rhombohedral SnZn2SiO6 [R3, #146]; MACE-MPA-0 (machine-learned potential); elastic tensor component C11: 287.9 GPa; elastic tensor component C12: 123.8 GPa; elastic tensor component C13: 51.77 GPa; elastic tensor component C33: 187.1 GPa; elastic tensor component C44: 4.69 GPa
Sc2InP3 [P-6m2]; MACE-MPA-0 (machine-learned potential); elastic tensor component C11: 160.2 GPa; elastic tensor component C12: 51.34 GPa; elastic tensor component C13: 54.82 GPa; elastic tensor component C33: 159.0 GPa; elastic tensor component C44: -35.16 GPa
AuBiS2 [P3m1]; PET-OMAD-S (machine-learned potential); elastic tensor component C11: 48.66 GPa; elastic tensor component C12: 82.52 GPa; elastic tensor component C13: 39.05 GPa; elastic tensor component C33: 74.42 GPa; elastic tensor component C44: -17.42 GPa
tetragonal SnPbCu2Se4 [I-4, #82]; PET-OMat-S+D3(BJ) (machine-learned potential); elastic tensor component C11: 53.44 GPa; elastic tensor component C12: 42.62 GPa; elastic tensor component C13: 43.20 GPa; elastic tensor component C33: 54.63 GPa; elastic tensor component C44: -35.43 GPa
hexagonal Lu2BeP2S [P-6m2, #187]; PET-MAD-S 1.6+D3(BJ) (machine-learned potential) (remark: doubtful: the cell is unstable against strain in DFT); elastic tensor component C11: 103.1 GPa; elastic tensor component C12: 38.48 GPa; elastic tensor component C13: 46.73 GPa; elastic tensor component C33: 189.6 GPa; elastic tensor component C44: -25.80 GPa
tetragonal AlGaZn [P4mm, #99]; DFT-PBEsol (remark: doubtful: the cell is unstable against strain in DFT); elastic tensor component C11: 107.1 GPa; elastic tensor component C12: 49.58 GPa; elastic tensor component C13: 53.49 GPa; elastic tensor component C33: 102.4 GPa; elastic tensor component C44: -61.76 GPa
cuprite (Cu2O); DFT-PBEsol (remark: doubtful); elastic tensor component C11: 139.8 GPa; elastic tensor component C12: 125.0 GPa; Poisson's ratio (Hill): 0.479; longitudinal wave speed cL in a polycrystal: 4.681 km/s; S-wave velocity of the polycrystalline material: 0.944 km/s; elastic-constant Debye temperature TD: 137.9 K; vs experimental value: C11 = 121 GPa, C12 = 105 GPa (cuprite, simple cubic, quoted earlier experiment), Poisson's ratio = 0.454 (single crystal, ultrasonic), longitudinal speed of sound = 4.5 km/s (single crystal), Debye temperature = 188 K
CoNiPI [P3m1]; PET-OMat-S (machine-learned potential); elastic tensor component C11: 88.55 GPa; elastic tensor component C12: 45.68 GPa; elastic tensor component C13: 16.66 GPa; elastic tensor component C33: 25.34 GPa; elastic tensor component C44: -1.85 GPa
half-Heusler MnIrSb; DFT-PBE; elastic tensor component C11: 175.7 GPa; elastic tensor component C12: 101.3 GPa; elastic tensor component C44: 45.21 GPa; Poisson's ratio (Hill): 0.351; longitudinal wave speed cL in a polycrystal: 4.158 km/s; S-wave velocity of the polycrystalline material: 1.994 km/s
cubic Co [Im-3m, #229]; CHGNet 0.3.0 (machine-learned potential) (remark: doubtful: the cell is unstable against strain in DFT); elastic tensor component C11: 40.10 GPa; elastic tensor component C12: 137.6 GPa; elastic tensor component C44: 87.93 GPa
hexagonal Hf2Ba2Se3Te3 [P-6m2, #187]; MACE-MPA-0 (machine-learned potential); elastic tensor component C11: 56.45 GPa; elastic tensor component C12: 31.38 GPa; elastic tensor component C13: 18.36 GPa; elastic tensor component C33: 66.70 GPa; elastic tensor component C44: -11.72 GPa
Al4C2Sn [R3m]; PET-MAD-S 1.6 (machine-learned potential); elastic tensor component C11: 192.4 GPa; elastic tensor component C12: 83.08 GPa; elastic tensor component C13: 38.01 GPa; elastic tensor component C33: 118.0 GPa; elastic tensor component C44: -364.7 GPa